DFT results

| crystal | symmetry | case | theory | volume [Å³ per atom] | measured |
|---|---|---|---|---|---|
| Pb3ZrTiRuO9 | Amm2, no. 38 | under biaxial strain of +1.2% in the (100) plane | HSE06 | 13.3 | - |
| MnAl2Sn | P63/mmc, no. 194 | - | r2SCAN | 16.3 | - |
| GeHfO3 | Pm-3m, no. 221 | at p = 6 GPa | PET-OMAD-S (machine-learned potential) | 12.9 | - |
| Ca5Bi2O2 | P4/mmm, no. 123 | under biaxial strain of +2.4% in the (001) plane | BLYP | 26.2 | - |
| MoVTe4 | P-3m1, no. 164 | under biaxial strain of -1% in the (0001) plane | rev-vdW-DF2 | 24.9 | - |
| B4BiAsSb2 | Amm2 | - | r2SCAN | 17.6 | - |
| Sc2S | P63mc, no. 186 | at p = 3 GPa | MS0 | 20.2 | - |
| SrTlO6I | P312, no. 149 | - | optB88-vdW | 16.2 | - |
| Zr2S3Se | Fmm2, no. 42 | at p = 4 GPa | GFN1-xTB (tight binding) | 18.5 | - |
| Co2PtNi | Pmma, no. 51 | at p = 4 GPa | PBEsol | 11.5 | - |
| Ge2SnSiO8 | Pmmm | +1% uniaxial strain along [001] | r2SCAN | 9.7 | - |
| Ba2ZrTaO6 | Fm-3m, no. 225 | - | SevenNet-l3i5 (machine-learned potential) | 14.8 | - |
| Pd2NiSn4 | R-3m, no. 166 | uniaxial strain ∥ [1-100]: +1.5% | r2SCAN | 20.3 | - |
| Nb2AlGa | F222 | - | PBEsol | 16.4 | - |
| Zn3CdGa2N2O4 | P1 | +1.5% uniaxial strain along [100] | r2SCAN | 12.5 | - |
| SrSiCl6 | Fm-3m | - | LDA | 30.9 | - |
| cubic HgTe | F-43m, no. 216 | - | B1WC | 34.1 | volume = 33.70 Å³/atom (diffraction) |
| Ni3B2 | Imma, no. 74 | - | PBEsol | 9.1 | - |
| CuAlF4 | P-43m, no. 215 | - | PBEsol | 13.6 | - |
| Cu2CaGeTe4 | I-4, no. 82 | - | r2SCAN | 30.8 | - |
| TiIr4In3 | I4/mmm, no. 139 | - | MACE-MPA-0 (machine-learned potential) | 16.6 | - |
| CuBC4N4 | P-43m, no. 215 | under biaxial strain of -2% in the (110) plane | PBEsol | 15.3 | - |
| CaNiSi3 | Cmmm, no. 65 | - | PET-OMat-S (machine-learned potential) | 16.9 | - |
| Ag3BiSe4 | Fmm2, no. 42 | - | PBEsol | 27.3 | - |
| Zr5Al2B3 | R-3m, no. 166 | - | HSE06 | 17.8 | - |
| NiRh7Pd2 | C2 | -0.8% biaxial strain in the (001) plane | PET-OMat-S (machine-learned potential) | 13.9 | - |
| RuFeZn4 | Pmmm, no. 47 | - | LDA | 12.4 | - |
| C3H5N9 | P-1, no. 2 | under biaxial strain of +1% in the (001) plane | PET-OMat-S+D3(BJ) (machine-learned potential) | 10.1 | unstrained C3H5N9 (P-1): volume = 9.92 Å³/atom (150 K, diffraction) |
| TiAgPtAl | I-4m2, no. 119 | - | r2SCAN | 15.6 | - |
| Y2O2Te | I4/mmm | +2% biaxial strain in the (110) plane | vdW-DF-cx | 19.3 | - |
| CdSe | P3121, no. 152 | - | rMS-RPBEl | 26.3 | CdSe (P63mc): volume = 28.05 Å³/atom (diffraction) |
| BaB2PbO6 | R-3, no. 148 | - | SevenNet-0 (machine-learned potential) | 14.2 | - |